Simulation summary

According to PBEsol, a (100)-oriented surface of Fr₂HgF₂Cl₂ (space group I4/mmm) (7.4 Å thick layer) has an electron affinity of 3.30 eV.
At the HSE06 level, a (110)-oriented surface of Rb₂PdF₃Cl (space group Amm2) (8.9 Å thick layer) shows a theoretical smallest valence-to-conduction band gap at the same k-point of 3.583 eV.
At the PBEsol level, Ge (space group I4/mmm) shows a volume of 18.2 Å3/atom. In experiments on Ge (Fd-3m), the volume is 22.63 Å³/atom (diffraction).
At the PBEsol level, CoCuAl (space group P2₁/m) shows a magnetic moment of 0.43 μ_B/atom.
According to PET-OMat-S (machine-learned potential), FeCoGaSi (space group F-43m) has a longitudinal wave velocity of the polycrystalline aggregate of 6.300 km/s, a transverse sound velocity vt of the polycrystalline aggregate of 3.273 km/s and a Debye temperature from elastic constants of 486.9 K.
According to optB88-vdW, the neutral Sb vacancy (V(Sb)) (site 2 of 3) in Ba₂Sn₂Sb₃ (space group P1̄) (28-site supercell) has a DOS within ~0.4 eV of EF of 0.341 states/eV per atom.
According to M06-2X, BeH2O2 (space group P212121) has a theoretical maximum bandgap in the neighbourhood of the Fermi energy of 9.887 eV and a theoretical gap between the highest occupied and lowest unoccupied levels of 9.887 eV.
At the r²SCAN level, La2Cr2CSi2 (space group I4/mmm) shows a DOS within ~0.4 eV of EF of 0.741 states/eV per atom.
At the PBEsol level, a (0001)-oriented surface of MnFe₂Ni₂ (space group R3̄m) (8.0 Å thick layer) shows a specific surface energy of 2.89 J/m2.
According to HISS, a (010)-oriented surface of Ba₂ZnNAs (space group P2₁/m) (6.2 Å thick layer) has a theoretical smallest valence-to-conduction band gap at the same k-point of 0.951 eV.
At the HISS level, the (10-10) surface of MnPdS2 (space group R-3m) (4.5 Å film) shows a maximum local spin moment of 4.083 μ_B.
At the LDA level, Bi replacing Hg (Bi(Hg)) (site 1 of 2) in ordered Cd₀.₂₅Hg₀.₇₅Te (space group Amm2) (sublattice concentration 1/12) (remark: doubtful: it includes the strain energy of another functional's geometry) shows a substitution energy E_sub of 1.27 eV.
At the r²SCAN level, Au replacing Zn (Au(Zn)) (next to 9 Ni and 3 Zn) in Ni₃Zn₄ (space group P6₃/m) (sublattice concentration 1/16) shows a unit-cell parameter a of 6.842 Å, a lattice constant c of 4.186 Å, an average nearest-neighbor distance at the 12-coordinate dopant site of 2.611 Å and a ΔV/V (per-atom volumes) of 1.524 %.
At the SOGGA level, the neutral Ba vacancy (V(Ba)) in Ba₂YbTaO₆ (space group I4/mmm) (30-site supercell) (remark: 4f levels left out; 4f moments left out) shows a theoretical gap between the highest occupied and lowest unoccupied levels of 0.000 eV.
At the r2SCAN+rVV10 level, Y5Sb3 (space group P63/mcm) shows a DOS within ~0.4 eV of EF of 0.711 states/eV per atom.
At the r²SCAN level, a (100)-oriented surface of Cu₃In (space group I4/mmm) (9.5 Å thick layer) shows an average nearest-neighbor distance ⟨dNN⟩ of 2.601 Å, a distance between the top and bottom atomic planes of the slab of 8.097 Å and a separation of the closest pair of atoms of 2.498 Å.
According to DD-PBE0, Ir replacing Si (Ir(Si)) (site 5 of 5) in SiC (space group P3m1) (sublattice concentration 1/20) (remark: doubtful) has a theoretical maximum bandgap in the neighbourhood of the Fermi energy of 0.686 eV, a total magnetization of the cell of 1 μ_B and a maximum local spin moment of 0.470 μ_B. Experimentally, undoped SiC (6H, P63mc) has a band gap of 2.9 eV.
At the r²SCAN level, a neutral Zn-on-Cd antisite in MgCdZnSe3 (space group P63mc) (36-atom cell) shows an average outward displacement of the defect's nearest neighbors of -0.160 Å and a max. displacement of host atoms of 0.195 Å.
According to PBEsol, a (112̄0)-oriented surface of Ge₅SSe₃Te (space group R3m) (5.9 Å thick layer) has a specific surface energy of 0.42 J/m2.
According to r2SCAN+SOC, Rh4Pt5Zn (space group P4/mmm) has a theoretical band gap of 0.00 eV.
At the PBEsol level, YFePdSi2 (space group I-4m2) shows a volume of 15.4 Å3/atom.
At the r²SCAN level, Sn replacing Bi (Sn(Bi)) in Ga₂SbBi (space group P4̄m2) (sublattice concentration 1/8) shows a unit-cell parameter a of 4.389 Å, an average nearest-neighbor distance at the 4-coordinate dopant site of 2.632 Å and a ΔV/V (per-atom volumes) of -0.859 %.
At the PBEsol level, Y₃NpSb₄ (space group Pm3̄m) (remark: doubtful) shows a DOS within ~0.4 eV of EF of 1.033 states/eV per atom and a formation energy referenced to the Fm3̄m phases of NpSb and YSb of 9.630 meV per atom.
According to r2SCAN-L, Sn substituting for Si (site 6 of 6) in Si2CGe (space group Pmm2) (1 in 24) (remark: doubtful: it includes the strain energy of another functional's geometry) has a substitution energy E_sub of 1.38 eV.